First-principles data

Formula & Symmetry & System & Functional & Remark & Result & expt. \\
\hline
GaAu2Zr & #225 & Au-site Cd, 1/16 substitution & GGA-PBEsol & - & D(E) averaged from about 0.4 eV below to about 0.4 eV above EF 0.392 states/eV per atom & - \\
Al2Ru4TaTi & #123 & - & SOGGA & - & D(E) averaged from about 0.4 eV below to about 0.4 eV above EF 0.634 states/eV per atom & - \\
TaTi4N4 & #87 & neutral Ti vacancy, supercell of 36 atoms & GGA-PBEsol & - & D(E) averaged from about 0.4 eV below to about 0.4 eV above EF 0.439 states/eV per atom & - \\
ordered Sr0.25Ca0.75Ag & #25 & neutral Sr vacancy, supercell of 32 atoms & HSE & - & D(E) averaged from about 0.4 eV below to about 0.4 eV above EF 0.457 states/eV per atom & - \\
AgCsCl3 & #139 & neutral Ag vacancy (4-fold site), supercell of 40 atoms & v2-sregTM & - & D(E) averaged from about 0.4 eV below to about 0.4 eV above EF 0.277 states/eV per atom & - \\
GaNi6Ta & #123 & - & mBEEF & doubtful: the average over energy may be far from the value at the Fermi level itself, and can even change the other way & D(E) averaged from about 0.4 eV below to about 0.4 eV above EF 0.439 states/eV per atom & - \\
SnZn5Y6 & #71 & - & HISS & - & D(E) averaged from about 0.4 eV below to about 0.4 eV above EF 0.506 states/eV per atom & - \\
Bi2RhY & #129 & neutral Rh vacancy, supercell of 32 atoms & r²SCAN & - & D(E) averaged from about 0.4 eV below to about 0.4 eV above EF 0.599 states/eV per atom & - \\
TaW2Mo2Si10 & I4/mmm & - & GGA-PBEsol & - & D(E) averaged from about 0.4 eV below to about 0.4 eV above EF 0.174 states/eV per atom & - \\
Ti6CuGa2 & P-62m & Hf substituting for Ti (12-fold site), 1 in 18 & BEEF-vdW & - & D(E) averaged from about 0.4 eV below to about 0.4 eV above EF 1.189 states/eV per atom & - \\
Au3Nb13 & #38 & - & GGA-PBEsol & - & D(E) averaged from about 0.4 eV below to about 0.4 eV above EF 0.848 states/eV per atom & - \\
fct iron platinum & - & - & PBEsol+SOC & - & D(E) averaged from about 0.4 eV below to about 0.4 eV above EF 0.809 states/eV per atom; largest local spin magnetic moment μ_spin 2.811 μB; maximum absolute local orbital moment 0.063 μB & ordered moment = 2.8 μB (for Fe, by neutron diffraction, on a bulk sample) \\